DFT results

With r²SCAN+rVV10, we obtain for NbHfSTe₃ (space group P3m1, No. 156) a formation energy per atom of -0.9 eV/atom.

Calculations on alpha-WO₃ (space group P4/ncc, No. 130) with PET-OMAD-S (machine-learned potential) yield an average volume per atom of 14 Å³/atom. Experimentally, it has a volume of 13.74 Å³/atom (diffraction).

With GW (G0W0@PBE), we obtain for CsI (space group Fm-3m) (-3% biaxial strain in the (001) plane) a calculated E_gap of 6.0 eV. Measurements on unstrained CsI (Pm-3m) find a band gap of 6.4 eV (host lattice of activated phosphor).

With PBEsol, we obtain for PdNi₃Sn₂Si₂ (space group Pm, No. 6) (-1% (001) biaxial strain) an average volume per atom of 15 Å³/atom.

With PBE, we obtain for In₃GaPSb₃ (space group Pmm2, No. 25) (uniaxial strain ε = +2.4% along [001]) a cell parameter a of 4.452 Å, a b of 4.484 Å, a cell length c of 13.01 Å, a crystal density of 5.180 g/cm3, a mean NN distance of 2.730 Å and a shortest bond length from In to its first coordination sphere of 2.660 Å.

Calculations on FeGa₂Te₄ (space group P4̄2m, No. 111) with r2SCAN (remark: not the ground state) yield a density of states N(E) averaged over approximately EF ± 0.2 eV of 0.035 states/eV per atom, a spin polarization around the Fermi energy of -30.58 % and a maximum local spin moment of 3.247 Bohr magnetons.

With PBE, we obtain for CeAu₄Si₂ (space group Cmmm, No. 65) (+1.5% (100) biaxial strain) (remark: doubtful) a density of states N(E) averaged over approximately EF ± 0.2 eV of 1.270 states/eV per atom and a spin polarization around the Fermi energy of 68.47 %.

With HSE06@PBE, we obtain for CdZn3O4 (space group P1) a calculated E_gap of 2.0 eV. Experiment gives CdZn3O4 (alloy, P63mc) a band gap of 2.46 eV (film, near-band-edge luminescence).

Calculations on hcp Zr with PBE yield a density of states N(E) averaged over approximately EF ± 0.2 eV of 1.028 states/eV per atom and a mean Fermi speed of 3.258 10⁵ m/s.

Calculations on CoCu (space group R3̄m, No. 166) with PET-OMat-S (machine-learned potential) yield an average volume per atom of 11 Å³/atom.

With PBE0@PBE, we obtain for GaAlO₃ (space group Cm, No. 8) (-0.75% (100) biaxial strain) a calculated direct band gap of 5.904 eV. Experimentally, GaAlO3 (alloy, R-3c) has a band gap of 6.45 eV (film, XPS energy-loss onset).

With PBEsol, we obtain for β-Ag₂HgI₄ (+1.2% (001) biaxial strain) (remark: doubtful) an average electronic part of the relative permittivity of 6.018 and a mean long-wavelength refractive index of 2.453.

Calculations on wurtzite InN (space group P63mc) (+2% biaxial strain in the (0001) plane) with PBE yield a strain energy Es of 8.653 meV/atom and a direction-averaged in-plane stress σip (positive for tension) of 4.441 GPa.

Calculations on GeSi₁₁ (space group Cm, No. 8) with r2SCAN (remark: doubtful) yield a conduction-band effective mass of 0.27 mₑ.

With MACE-MPA-0 (machine-learned potential), we obtain for NaLiTa₂O₆ (space group R3, No. 146) a frequency of the lowest Γ-point optical mode (negative values denote imaginary frequencies) of 99.41 1/cm.

With PBEsol, we obtain for Na₂Ti₂Sb₂O (space group I4/mmm, No. 139) a calculated E_gap of 0.0 eV.